First-principles data

r²SCAN predicts that triclinic CsSnSe3 (P-1, #2) has a length of lattice vector a of 7.158 angstrom, a unit cell dimension b of 7.697 angstrom, a lattice parameter c of 8.084 angstrom, a density of 4.460 g/cm^3 and an average nearest-neighbor distance ⟨dNN⟩ of 2.752 angstrom. When it is measured, the density is 4.762 g/cm³ (triclinic, single crystal, X-ray density). r²SCAN gives eta-AuSn4 (Ccce, #68) (-1.5% uniaxial strain along [100]) a length of lattice vector a of 6.392 angstrom, a unit cell dimension b of 12.12 angstrom, a lattice parameter c of 6.549 angstrom, a density of 8.794 g/cm^3, an average nearest-neighbor distance ⟨dNN⟩ of 2.880 angstrom and a min. Au–1NN distance of 2.880 angstrom. In the lab, AuSn4 (Ccce) shows a = 6.516 Å (298 K, Bond X-ray diffractometry, on the paper's own axes). In the lab, unstrained AuSn4 (η, PtSn4 type, Aea2) shows a density of 9.2 g/cm³.